First-principles data

Q: What does revTPSS give for body-centered cubic potassium?
A: The volume is 75 A^3/atom.
In the lab, K (Im-3m) shows a volume of 75.62 Å³/atom (diffraction).

Task: estimate the r2SCAN meta-GGA result for Ni₂TiSn in Fm-3m, cubic.
Answer: volume 14 A^3/atom
Experimentally, it has a volume of 14.11 Å³/atom (diffraction).